r²SCAN+D3(BJ) gives a free-standing 2D crystal of CdI2-type CoO2 (4 ML) a net magnetization of 0.33 μ_B/atom. DFT-PBE predicts that the (010) facet of CdSb-type ZnSb (11.7-Å-thick slab) has a CBM depth below vacuum of 4.03 eV. DFT (LDA) gives neutral interstitial Sb in GaAlAsSb (space group P3m1, No. 156) (biaxially strained by -2% in the (0001) plane (ordered-cell indices), supercell of 36 atoms, chemical potentials of the pure elements) (remark: doubtful) an energy of formation of 2.89 eV. DFT-PBE predicts that a neutral Hf vacancy defect in HfTiSi4 (space group F222, No. 22) (supercell of 36 atoms) has an average displacement of first-nearest-neighbor atoms away from the defect site of -0.093 Å and a maximum change in position of a host atom of 0.220 Å. revPBE gives the (11-20) facet of ZnGeN2 (space group P3m1, No. 156) (9.6-Å-thick slab) an ionization potential of 4.98 eV. DFT-PBEsol gives the (11-20) surface of MgCd4Se3Te2 (space group R3m) (8.8 Å film) a computed minimum direct energy gap of 1.505 eV. HSE06@PBE gives SnGe2SiO8 (space group P-1, No. 2) a computed bandgap of 3.67 eV. WC predicts that a free-standing 2D crystal of Pt3S2Se4 has an ionization potential of 5.85 eV. WC predicts that a sheet of HfPt3S3Te3Se2 has a computed bandgap of 0.00 eV. RPBE gives a neutral Sn vacancy defect in SnSiO4 (space group Cmmm, No. 65) (+1% equibiaxial strain parallel to (001) ({001} of the underlying tetragonal lattice), 24-atom simulation cell, pure elements as reservoirs) (remark: doubtful: it includes the strain energy of another functional's geometry) an energy of formation of 7.19 eV. Experimentally, FeAl (Pm-3m) has an ordered moment of 0 μB (for Fe). BLYP predicts that FeAl (space group Pm-3m) has a density of states within about 0.2 eV of the Fermi energy of 1.121 states/eV per atom, a ⟨vF⟩ of 3.098 10⁵ m/s, a spin polarisation in the vicinity of the Fermi level of -72.79 % and a highest spin moment of any atom of 0.719 Bohr magnetons. DFT-PBEsol predicts that Te on the Se site in Ti2SeS (space group Imm2, No. 44) (12.5% Te-doped) has a density of states within about 0.4 eV of the Fermi energy of 0.349 states/eV per atom. r²SCAN+rVV10 gives the (100) facet of double perovskite Sr2NiWO6 (space group I4/m, No. 87) (11.2-Å-thick slab) (remark: not the ground state; doubtful: it includes the strain energy of another functional's geometry) a surface energy γ of 1.62 J/m^2. Experiment gives BaSe (cubic, Fm-3m) an ionisation energy of 4.7 eV (298 K, photoelectric threshold). DFT (r2SCAN) predicts that the (110) facet of rock-salt BaSe (9.3-Å-thick slab) has an ionization potential of 4.10 eV. LAK gives As on the Si site (next to 3 Ge, 2 Si and 5 W) in W3GeSi5 (space group Fmm2, No. 42) (site fraction 1/15) a density of states within about 0.4 eV of the Fermi energy of 0.136 states/eV per atom. DFT (r2SCAN) gives a free-standing 2D crystal of PtS2 (space group P-3m1, No. 164) (2 ML) an ionization potential of 5.74 eV. optB88-vdW gives the (11-20) facet of Nb2CN (space group P-6m2, No. 187) (8.9-Å-thick slab) (remark: doubtful: it includes the strain energy of another functional's geometry) a surface energy γ of 3.05 J/m^2. PW91 gives a neutral B vacancy in LaB4C2 (space group P4/mmm) (28-atom cell) a density of states within about 0.4 eV of the Fermi energy of 0.254 states/eV per atom. MACE-MPA-0 (machine-learned potential) gives the (100) facet of In5As4Sb (space group I-4m2, No. 119) (6.6-Å-thick slab) a surface energy γ of 0.46 J/m^2. PET-OMAD-S (machine-learned potential) predicts that the (110) surface of NbP (space group I41md) (14.2 Å film) has a surface energy γ of 2.37 J/m^2. rVV10 gives the (100) facet of TaSiAs (space group P4/nmm, No. 129) (5.2-Å-thick slab) a work function of 4.79 eV. HSE06@PBE predicts that LiO4I (space group I4_1/a, No. 88) has a computed minimum direct energy gap of 3.672 eV. DFT (LDA) gives a free-standing 2D crystal of SnBiSbTe4 (space group R3m, No. 160) (1 ML) (remark: doubtful) a CBM depth below vacuum of 4.45 eV. r²SCAN+rVV10 predicts that WMo3TeS4Se3 (space group Pm, No. 6) has an E_f of -0.81 eV atom⁻¹.